First-principles data

We ran r2SCAN on Ga6AlSb3As4 in Imm2, No. 44 and found that its calculated band-gap energy is 0.46 eV.
We ran PBE0@PBE on wolframite-type MgWO4 (+1.5% [100] uniaxial strain) and found that its calculated band-gap energy is 5.84 eV. In experiments on unstrained MgWO4 (wolframite, P2/c), the band gap is 4.06 eV (direct, optical absorption).
We ran HSE06 on HfVAl2N2 in Amm2, No. 38 and found that its calculated band-gap energy is 0.00 eV.
We ran HSE06 on PtGeNiSi3 in Pm, No. 6 (lattice parameters set to PtPdNiSi3 values) and found that its calculated band-gap energy is 0.00 eV.
We ran HSE06 on wurtzite MgS in P63mc, No. 186 (from an initial WZ structure) and found that its calculated band-gap energy is 4.54 eV.
When C4H10N4O2 in P21/c, No. 14 (+5.4% shear, axes [010] and [001]) is calculated with LDA, the calculated band-gap energy is 4.16 eV.
We ran HSE06 on B2 RuAl in Pm-3m, No. 221 ((110) in-plane biaxial strain of -1.6%) and found that its calculated band-gap energy is 0.00 eV. Experiment gives unstrained RuAl (Pm-3m) a band gap of 0 eV (metallic, no gap).
We ran DD-PBE0 on SnBrI in Pnma, No. 62 ((001) in-plane biaxial strain of +1%) and found that its calculated band-gap energy is 3.15 eV.
When Cs2SnPbSe6 in P1 (-1% biaxial strain in the (001) plane) is calculated with HSE06 (remark: doubtful: it relaxed to a cell whose proportions differ from the given one's by over 8%), the calculated band-gap energy is 1.41 eV.
When AgInSe2 in Pm, No. 6 (Pm atomic arrangement with 67% mixed pairs) is calculated with PBEsol, the calculated band-gap energy is 0.00 eV. Experimentally, AgInSe2 (chalcopyrite, I-42d) has a band gap of 1.24 eV (direct).
We ran r2SCAN on Au3AsSSe3 in Cm, No. 8 and found that its calculated band-gap energy is 0.00 eV.
When Pt3S3TeSe2 in Cm (-1.6% biaxial strain in the (001) plane) is calculated with WC, the calculated band-gap energy is 0.00 eV.
We ran r2SCAN on anti-La2O3-type Mg3N2 and found that its calculated band-gap energy is 2.37 eV. As measured, Mg3N2 (anti-bixbyite, Ia-3) has a band gap of 2.8 eV.
We ran HSEsol on SbGa2NAs2 in Imm2, No. 44 and found that its calculated band-gap energy is 0.00 eV.
We ran BEEF-vdW on FePd2PtNi4 in P2/m, No. 10 and found that its calculated band-gap energy is 0.00 eV.
We ran HISS on Fe5Al3 in Cmmm (+1.5% uniaxial strain along [001]) and found that its calculated band-gap energy is 0.00 eV.